1. PbRuO3 in Pm-3m: r2SCAN meta-GGA (remark: doubtful) cell volume per atom 12 Å³/atom
2. Ba3HfTi2O9 in P4mm, uniaxial [001] strain of -1%: r2SCAN+rVV10 (remark: doubtful) hole conductivity effective mass (directional harmonic mean) 1.276 m₀, ΔE vs. the undeformed cell 1.211 meV/atom, uniaxial stress σ (positive in tension) -3.060 GPa
3. ZnSn2PbO4 in I4mm: SevenNet-l3i5 (machine-learned potential) (remark: without LO-TO splitting) highest optical phonon frequency at Γ 456 1/cm
4. ferroelectric orthorhombic zirconia, -1% isotropic strain within the (001) plane: WC hole conductivity effective mass (directional harmonic mean) 2.037 m₀
5. BiSb3Se3Te3 in R3m, +0.8% biaxial strain in the (001) plane: PBE+D3(BJ) lattice parameter a 4.214 Å, c-axis lattice parameter 57.36 Å, density 6.745 g/cc, average distance from each atom to its closest neighbor 2.957 Å, distance from antimony to the closest atom in its first coordination shell 2.850 Å, distance from antimony to the furthest atom in its first coordination sphere 3.174 Å
6. Hg3Zn3S5Se in P3m1, +2% isotropic strain within the (0001) plane: MACE-MPA-0+D3(BJ) (machine-learned potential) cell volume per atom 24 Å³/atom
7. Co5Pd in Cm, ferromagnetically ordered: DFT (PBEsol) cell volume per atom 11 Å³/atom
8. tin ditelluride in Fd-3m: PBE+D3(BJ) mean density of states in a window of roughly ±0.4 eV centred on EF 0.648 states/eV per atom
9. Cs2LiSbI6 in Fm-3m, +0.75% biaxial strain in the (001) plane: PBE+D4 average electron effective mass 0.33 m₀
10. Sc2GaAlS6 in Cm: mBJ hole conductivity effective mass (directional harmonic mean) 1.306 m₀
11. Al8P3As5 in Pm: DFT (PBEsol) minimum optical phonon frequency ω_min at the Γ point (imaginary modes negative) 60.95 1/cm
12. cubic zirconium nitride, +2.4% isotropic strain within the (001) plane: DFT (PBEsol) (remark: without LO-TO splitting) highest optical phonon frequency at Γ 516 1/cm
13. Ta5CrC6 in C2/m: DFT (PBEsol) calculated bandgap 0.0 eV
14. BaSrO2 in R-3m, -3.6% isotropic strain within the (11-20) plane: DFT (PBEsol) mean in-plane stress σ∥ (positive = tensile) -6.312 GPa
15. Pb2Ru2N3F3 in Fmm2: AM05 mean density of states in a window of roughly ±0.2 eV centred on EF 0.236 states/eV per atom
16. AuI in P42/ncm: PET-MAD-S 1.6+D3(BJ) (machine-learned potential) elastic constant C44 9.17 GPa, Poisson's ratio (Voigt–Reuss–Hill average) 0.345
17. marcasite ruthenium diphosphide: PET-MAD-S 1.6+D3(BJ) (machine-learned potential) cell volume per atom 14 Å³/atom [measured: volume = 14.42 Å³/atom (diffraction)]
18. LaAuIn in P-62m: DFT (PBE) cell volume per atom 26 Å³/atom [measured: volume = 24.79 Å³/atom (diffraction)]
19. Sr2TiRuO6 in P4/mmm, (100) in-plane biaxial strain of +3.6%, no out-of-plane cell relaxation: DFT (PBEsol) mean density of states in a window of roughly ±0.2 eV centred on EF 0.359 states/eV per atom, spin polarisation in the vicinity of the Fermi level 16.47 %, highest spin magnetic moment among all atomic sites 0.402 μ_B
20. Li2TaVO6 in R3, on the lattice of Li2TaNbO6: DFT (PBE) average distance from each atom to its closest neighbor 1.869 Å, mean V-site bond distance (CN = 6) 1.955 Å
21. InScMn2O6 in P-3m1, -2.4% isotropic strain within the (0001) plane: DFT (PBEsol) perpendicular strain ε⊥ along the (0001) normal 2.313 %
22. δ-MoN in P63mc, +1% biaxial strain in the (0001) plane: DFT (PBEsol) mean density of states in a window of roughly ±0.4 eV centred on EF 0.392 states/eV per atom, ΔE vs. the undeformed cell 3.451 meV/atom, mean in-plane stress σ∥ (positive = tensile) 6.179 GPa
23. CoNiO4, atomically thin sheet, -2% uniaxial strain along the shortest lattice vector: WC mean density of states in a window of roughly ±0.2 eV centred on EF 0.453 states/eV per atom, spin polarisation in the vicinity of the Fermi level -94.23 %, highest spin magnetic moment among all atomic sites 0.752 μ_B, ΔE vs. the undeformed cell 3.802 meV/atom, σ2D (uniaxial, tensile positive) -2.708 N/m
24. InGaY2N4 in P-42m, +1.5% isotropic strain within the (100) plane: DFT (PBE) calculated min. direct gap 0.458 eV
25. Ca2MgH4P2O10 in P-1, +2% biaxial strain in the (001) plane: DFT (PBEsol) distance from calcium to the furthest atom in its first coordination sphere 2.759 Å, perpendicular strain ε⊥ along the (001) normal -1.222 %
26. FeCoO2 in P4/mmm, -1.5% isotropic strain within the (001) plane: DFT (PBEsol) (remark: not the ground state) mean density of states in a window of roughly ±0.2 eV centred on EF 0.941 states/eV per atom, Fermi-surface average of vF 1.568 10⁵ m/s, spin polarisation in the vicinity of the Fermi level -69.41 %, highest spin magnetic moment among all atomic sites 3.675 μ_B, ΔE vs. the undeformed cell 3.718 meV/atom, mean in-plane stress σ∥ (positive = tensile) -4.160 GPa
27. Ta2NbMoSe8 in Imm2, +1.2% isotropic strain within the (010) plane: PBE+D3(BJ) distance from molybdenum to the furthest atom in its first coordination sphere 2.559 Å, perpendicular strain ε⊥ along the (010) normal -0.415 %
28. WMoTe4 in P-6m2, shear strain of +3.6% between the [1-100] and [0001] directions: HSE06@PBE calculated min. direct gap 1.467 eV
29. Cu3S2Se in P-6m2, -4.5% biaxial strain in the (0001) plane, other dimensions held: DFT (PBEsol) calculated bandgap 0.0 eV
30. Ni6Ga6Sb in Immm: DFT (PBE) lattice parameter a 5.071 Å, lattice constant b 8.152 Å, c-axis lattice parameter 8.815 Å
31. Li2I3 in R-3c, at 4 GPa: DFT (PBEsol) density 5.287 g/cc, average distance from each atom to its closest neighbor 2.766 Å, distance from lithium to the closest atom in its first coordination shell 2.766 Å, distance from lithium to the furthest atom in its first coordination sphere 3.354 Å, relative volume change -13.79 %
32. CuAu-ordered AlGaAs2 in P-4m2: DFT (PBE) (remark: without LO-TO splitting) highest optical phonon frequency at Γ 358 1/cm